DFT results

monoclinic Na2CrF4 in P21/c was studied in r²SCAN+rVV10, where its volume equals 12.4 Å³ per atom. Experiment gives it a volume of 12.92 Å³/atom (diffraction).

Within HSE06, the neutral Ge vacancy (V_{Ge}) in orthorhombic Y3GeC in Cmcm (30-atom supercell) is found to have a density of states within about 0.4 eV of the Fermi level of 0.587 states/eV per atom.